vdW-DF-C09 predicts that MgTi3Ni4 [R-3m] has a calculated band gap of 0.00 eV.

r2SCAN+SOC gives orthorhombic Ta3Nb2W3 [Immm] an electronic DOS in a window of about ±0.2 eV centered on the Fermi energy of 0.875 states/eV per atom.

MACE-MPA-0 (machine-learned potential) predicts that cubic La3NiO [Pm-3m] has a speed of sound (longitudinal, polycrystalline) of 3.982 km/s, a transverse wave speed cT in a polycrystalline solid of 2.018 km/s and a Debye temperature derived from elastic moduli of 232.0 K.

SCAN gives rhombohedral ScGe3O6H3 [R3m] (remark: doubtful) a reciprocal of the direction-averaged inverse hole effective mass of 4.264 m_0.

PET-OMat-S (machine-learned potential) gives monoclinic La3Ga4Sn2 [C2/m] an enthalpy of formation of -0.71 eV atom⁻¹.

GAM predicts that tetragonal NpSi3 [P4/mmm] has an electronic DOS in a window of about ±0.4 eV centered on the Fermi energy of 1.064 states/eV per atom and a max. atomic spin moment ms of 2.951 μB.

HSE06 hybrid DFT predicts that hexagonal La2LuScO6 [P-6m2] has an enthalpy of formation of -3.38 eV atom⁻¹.

HISS predicts that tetragonal Pd2CuGa [P4/mmm] (ε_biax = +1.6% in the (001) plane) has a volume of 13.9 Å³ per atom.

DFT (PBEsol) gives Sc3Au2In [P4/mmm] a calculated band gap of 0.00 eV.

MACE-MPA-0 (machine-learned potential) gives tetragonal Nb8Mn [I4/mmm] an enthalpy of formation of -0.03 eV atom⁻¹.

BEEF-vdW gives rhombohedral Zr3Ge2SiN8 [R3m] an electronic DOS in a window of about ±0.4 eV centered on the Fermi energy of 0.144 states/eV per atom.

SOGGA11 predicts that rhombohedral CoCrH6 [R-3] has an enthalpy of formation of 0.34 eV atom⁻¹.

WC predicts that double perovskite Pb2FeMoO6 has an electronic DOS in a window of about ±0.2 eV centered on the Fermi energy of 0.194 states/eV per atom, a spin polarization ratio near the Fermi energy of -99.39 % and a max. atomic spin moment ms of 3.574 μB.

r2SCAN meta-GGA predicts that Cs2HfCl4Br2 [C2/m] (remark: doubtful) has a me* of 2.13 m_0.

HSE06 hybrid DFT gives Li10Zn4O9 [P42/nmc] (+1.5% biaxial strain in the (001) plane) a calculated band gap of 4.06 eV.

HSE06 hybrid DFT gives tetragonal Cu2AgSb [P4/mmm] an enthalpy of formation of 0.04 eV atom⁻¹.

SevenNet-0 (machine-learned potential) predicts that cubic PbHfO3 [Pm-3m] has an enthalpy of formation of -2.58 eV atom⁻¹.

DFT-LDA gives monoclinic RhSn [C2/m] an electronic DOS in a window of about ±0.2 eV centered on the Fermi energy of 0.277 states/eV per atom and an average Fermi velocity of 4.315 10⁵ m/s.

HSE06 hybrid DFT predicts that orthorhombic VWB4 [Pmmm] (+2% axial strain in the [100] direction) has a calculated band gap of 0.00 eV.

BLYP gives orthorhombic CoIn2 [Fddd] (at a pressure of 7.5 GPa) an electronic DOS in a window of about ±0.4 eV centered on the Fermi energy of 0.864 states/eV per atom.

r2SCAN meta-GGA predicts that Ca3Ti2O7 [Cmc21] (at 10 GPa) has a calculated Eg (direct) of 3.022 eV. When Ca3Ti2O7 (Cmc21) at ambient pressure is measured, the band gap is 3.94 eV (single crystal, 300 K, optical absorption).

r2SCAN+D4 predicts that C12H12Te4 [C2/m] (at 4.5 GPa) has a volume of 11.0 Å³ per atom.

DFT (PBEsol) predicts that Nb2BiS6 [C2/m] has a volume of 22.6 Å³ per atom.

HSE06 hybrid DFT gives cubic HfRuRhIn [P-43m] (ε_biax = -1.5% in the (111) plane) a calculated band gap of 0.00 eV.